Simulation summary

Task: estimate the PBEsol result for the (010) surface of Cd2HgS3 [Cmc21] (10.8 Å film).
Answer: theoretical smallest direct gap 1.067 eV

Task: estimate the PBEsol result for a neutral Zr antisite on the Pt site (next to 6 Al and 3 Zr) in AlPtZr [#190] (36-atom cell) (remark: doubtful: the average over energy may be far from the value at the Fermi level itself, and can even change the other way).
Answer: density of states within about 0.4 eV of the Fermi level 0.549 states/eV per atom

Task: estimate the HSE06 result for the SnCa2S4(100) surface [#55] (14.1 Å film).
Answer: surface energy 0.84 J/m2

Task: estimate the PET-OMAD-S (machine-learned potential) result for W2Nb3TaHf2Si4 [#6].
Answer: formation energy -0.55 eV/atom

In experiments on bulk HgTlCl3 (Pnma), the band gap is 2.74 eV (single crystal, 292 K, optical absorption edge).
Task: estimate the HISS result for the HgTlCl3(010) surface [#62] (8.6 Å film).
Answer: theoretical band gap 4.40 eV

Q: What does TM give for a neutral Te vacancy in Ga4TeSe3 [#31] (32-atom cell, from the pure elements) (remark: doubtful: it includes the strain energy of another functional's geometry)?
A: The formation energy is 2.68 eV.

Task: estimate the r2SCAN result for the YLaMg(100) surface [#107] (7.5 Å film).
Answer: surface energy 0.89 J/m2

As measured, undoped ScN (Fm-3m) has a band gap of 0.9 eV.
Q: What does HSE06 give for Mo replacing Sc in rock-salt scandium nitride (1 in 16)?
A: The theoretical widest gap near the Fermi level is 0.391 eV and the theoretical gap between filled and empty levels is 0.000 eV.

Task: estimate the PET-OMat-S (machine-learned potential) result for Mo4W3Ta2 [#164].
Answer: bulk modulus 256 GPa

Q: What does HSE06 give for SrCu12 [C2/m]?
A: The density of states within about 0.4 eV of the Fermi level is 0.248 states/eV per atom.

Task: estimate the HSE06 result for a neutral O vacancy (next to 2 Nb) in Nb2Ba3NaO9 [#164] (30-atom cell, from the pure elements) (remark: doubtful: it includes the strain energy of another functional's geometry).
Answer: formation energy -1.99 eV

Q: What does rVV10 give for a neutral V interstitial in Mo3VTe8 [Pmm2] (24-atom cell, from the pure elements)?
A: The formation energy is 0.20 eV.

Q: What does r2SCAN give for Ga replacing Zn in wurtzite-stannite copper zinc germanium sulfide [#31] (12.5% Ga)?
A: The lattice constant a is 7.464 Å, the lattice constant b is 6.477 Å, the lattice constant c is 6.169 Å, the mean distance from the doped site to its 4 nearest neighbours is 2.309 Å and the change in volume per atom is 0.588 %.

Q: What does r2SCAN give for Co5NbTi4 [#123]?
A: The density of states within about 0.2 eV of the Fermi level is 0.578 states/eV per atom, the spin polarisation near the Fermi level is 63.42 % and the largest spin moment on one atom is 1.561 μB.

Q: What does PBEsol give for Hf replacing Ca (16-fold site) in Ga7Au2Ca3 [#12] (1 in 9)?
A: The lattice constant a is 9.528 Å, the lattice constant b is 5.496 Å, the lattice constant c is 9.224 Å, the mean distance from the doped site to its 16 nearest neighbours is 3.205 Å and the change in volume per atom is -2.192 %.

Q: What does HSE06 give for YTiPd6 [Pmm2]?
A: The density of states within about 0.4 eV of the Fermi level is 0.322 states/eV per atom.

Task: estimate the r2SCAN result for Mn replacing Li in LiRb2As [#63] (1 in 8).
Answer: substitution energy 0.87 eV

Q: What does HSE06 give for the (100) surface of Pb5Se2Te3 [I4/mmm] (8.9 Å film)?
A: The theoretical band gap is 1.27 eV.

Q: What does PBEsol give for the Co3Cr(100) surface [#139] (5.2 Å film) (remark: doubtful)?
A: The work function is 4.91 eV.

Task: estimate the vdW-DF-cx result for Cu3Ag2 [#129] (remark: doubtful: it includes the strain energy of another functional's geometry).
Answer: formation energy 0.05 eV/atom

Task: estimate the rev-vdW-DF2 result for the pyrite-type GeN2(001) surface [#205] (9.4 Å film).
Answer: ionization potential 5.35 eV

Task: estimate the r2SCAN+D3(BJ) result for the perovskite GaYO3(001) surface (10.5 Å film).
Answer: ionization potential 6.39 eV

Task: estimate the r2SCAN result for Si replacing Al (site 2 of 2) in AlGa2As3 [#156] (1 in 6).
Answer: lattice constant a 4.029 Å, lattice constant c 19.53 Å, mean distance from the doped site to its 4 nearest neighbours 2.424 Å and change in volume per atom 0.405 %

Q: What does r2SCAN give for a neutral Fe interstitial in FeMn2S4 [Cm] (28-atom cell, from the pure elements) (remark: doubtful: it includes the strain energy of another functional's geometry)?
A: The formation energy is 2.35 eV.

Task: estimate the LDA (VWN) result for the RuPdSrGe2(100) surface [#119] (8.4 Å film) (remark: doubtful: it includes the strain energy of another functional's geometry).
Answer: surface energy 1.43 J/m2

Task: estimate the PBEsol result for NiZrHfGeSi [#8].
Answer: volume 15.8 Å³/atom

Q: What does TM give for a neutral Ga antisite on the Al site (next to 4 Sb) in Al2Ga4AsSb5 [#1] (36-atom cell, from the pure elements) (remark: doubtful: it includes the strain energy of another functional's geometry)?
A: The formation energy is -0.11 eV.

Task: estimate the HSE06+D3(BJ) result for a 2D sheet of Sn3Hf2Se10 [#12] (1 layer) (remark: doubtful: it includes the strain energy of another functional's geometry).
Answer: formation energy -0.65 eV/atom

Task: estimate the HSE06 result for a neutral Mo vacancy (site 1 of 2) in Mo6BaTe6 [#174] (26-atom cell) (remark: doubtful: the run may have ended in a false, metastable or unconverged electronic or spin state).
Answer: theoretical widest gap near the Fermi level 0.553 eV and theoretical gap between filled and empty levels 0.000 eV

Q: What does DD-r2SCANH give for neutral F at an interstitial site in Ba4P2S [#141] (28-atom cell) (remark: doubtful: differences from other cells or methods may come from unequal k-meshes, smearings or other settings)?
A: The largest spin moment on one atom is 0.243 μB.

Q: What does TASK give for the CdMgS2(11-20) surface [#160] (8.1 Å film)?
A: The theoretical band gap is 3.82 eV.

Q: What does PBEsol give for S replacing I in a sheet of strontium hydride iodide (1 in 8)?
A: The substitution energy is 1.94 eV.